When MgZn2Se3 (I-4m2) (-3% biaxial strain in (001), no Poisson relaxation) is calculated with RS-DDH, the calculated bandgap energy is 3.09 eV.
When In2GaP2Sb (I-4m2) (pressure: 1 GPa) is calculated with HSE, the calculated bandgap energy is 0.87 eV.
We ran DFT-LDA on MoNiSi (Imma) and found that its calculated bandgap energy is 0.00 eV.
When hexagonal WSi2 (P6_222) is calculated with sX-LDA, the calculated bandgap energy is 0.25 eV. When WSi2 (hexagonal, P6222) is measured, the band gap is 0.4 eV (film, resistivity vs temperature).
When TiZr2MoN4 (P3m1) is calculated with HSE, the calculated bandgap energy is 0.00 eV.
We ran GW (G0W0 from HSE06) on Ba2YAsO6 (Fm-3m) and found that its calculated bandgap energy is 6.30 eV.
When LaNi2P2 (I4/mmm) ((001)-plane biaxial strain: +2%) is calculated with HSE, the calculated bandgap energy is 0.00 eV. Measurements on unstrained LaNi2P2 (I4/mmm) find a band gap of 0 eV (metallic, no gap).
We ran HSE on Cu2ScAlSe4 (I-42m) ((001)-plane biaxial strain: +0.5%) and found that its calculated bandgap energy is 2.30 eV.
When Be4Zn2S3Se3 (P3m1) is calculated with r2SCAN+SOC, the calculated bandgap energy is 2.53 eV.
We ran HSE on Ti2Zr4B3C (C2) (in the unit cell of Hf2Zr4B3C) and found that its calculated bandgap energy is 0.00 eV.
When GaBrCl2 (P1) is calculated with DFT-LDA, the calculated bandgap energy is 2.95 eV.
When GaTaO4 (Cmmm) (+2% uniaxial strain along [100]) is calculated with HSE, the calculated bandgap energy is 3.47 eV. In the lab, unstrained GaTaO4 (P2/c) shows a band gap of 4.61 eV (powder, diffuse reflectance).
We ran GLLB-SC on Zn3V2O8 (P-1) and found that its calculated bandgap energy is 3.94 eV. In experiments on Zn3V2O8 (Cmce), the band gap is 2.96 eV (powder, UV-vis absorption edge with integrating sphere).
We ran LDA (VWN) on CsRbLi4BiSb (Pmm2) (pressure: 2 GPa) and found that its calculated bandgap energy is 0.58 eV.
We ran HSE on Rb2PdF3Br (Amm2) and found that its calculated bandgap energy is 3.07 eV.
We ran HISS on Ga3AlBP5 (Imm2) and found that its calculated bandgap energy is 1.79 eV.
When MgZnO2 (R3m) (+2% biaxial strain in the (0001) plane, other dimensions held) is calculated with DFT-LDA, the calculated bandgap energy is 1.66 eV. As measured, MgZnO2 (alloy, P63mc) has a band gap of 4.5 eV (film).
We ran GFN1-xTB (tight binding) on PtS (P4_2/m) and found that its calculated bandgap energy is 0.23 eV. In experiments on PtS (tetragonal, B17, P42/mmc), the optical gap is 0.8 eV (polycrystal).
When AgGaTe2 (I-42d) (-2.25% [110] uniaxial strain) is calculated with rMGGAC, the calculated bandgap energy is 1.44 eV. Experiment gives unstrained AgGaTe2 (chalcopyrite, I-42d) a band gap of 1.32 eV (298 K, direct).
When Lu2HfO5 (Cmcm) is calculated with HSEsol+SOC, the calculated bandgap energy is 5.59 eV.
When MgPtO3 (Cmcm) is calculated with r²SCAN, the calculated bandgap energy is 1.92 eV.
We ran HSE12s+SOC on Ti2ZnGa3 (R-3m) and found that its calculated bandgap energy is 0.00 eV.
When MgY2HfO6 (R-3) (in the unit cell of MgLa2HfO6) is calculated with optB86b-vdW, the calculated bandgap energy is 4.21 eV.
We ran HSE on BaSrCdSb2 (Cmc2_1) and found that its calculated bandgap energy is 1.03 eV.
We ran LC-ωPBE on sphalerite-type CdTe ((111)-plane biaxial strain: +1%) and found that its calculated bandgap energy is 5.92 eV. When unstrained CdTe (zinc blende, F-43m) is measured, the band gap is 1.47 eV (298 K).
When Be5S4Te (I-4m2) is calculated with DFT-LDA, the calculated bandgap energy is 1.25 eV.
We ran HSE on Mg3Mn3Se4Te2 (P3m1) (in the unit cell of Mg3Zn3Se4Te2) and found that its calculated bandgap energy is 1.42 eV.
When InAlPSb (R3m) ((0001)-plane biaxial strain: -2.4%) is calculated with GGA-PBEsol, the calculated bandgap energy is 0.00 eV.
We ran DFT-LDA on VAu (P4/nmm) (pressure: 8 GPa) and found that its calculated bandgap energy is 0.00 eV.
We ran r2SCAN+rVV10+SOC on Mg2Zn3S4Te (R3m) (+1.5% biaxial strain in (0001), no Poisson relaxation) and found that its calculated bandgap energy is 0.41 eV.
We ran r2SCAN+D3(BJ) on B2BrI5 (Pm) (pressure: 4 GPa) and found that its calculated bandgap energy is 2.39 eV.
When Ag4TeS7 (P1) is calculated with r²SCAN, the calculated bandgap energy is 1.61 eV.